HSE06@PBE run on GaN₅O₁₄ (No. 82), +4.5% (001) biaxial strain, out-of-plane dimension fixed finished: calculated band gap = 3.69 eV
r2SCAN run on YBi₂O₄Cl (No. 123), biaxially strained by +1.5% in the (110) plane finished: calculated band gap = 1.84 eV; vs observed: YBi2O4Cl (P4/mmm): optical gap 2.5 eV (from a Tauc plot that assumes an indirect gap, at an unstated temperature, by diffuse reflectance, on a powder)
PBEsol run on Li2SbNbO6 (Amm2) finished: volume = 14.2 Å^3/atom
PBEsol run on Mn₆IrPt (No. 187) finished: electronic density of states at the Fermi level N(EF) = 0.777 states/eV per atom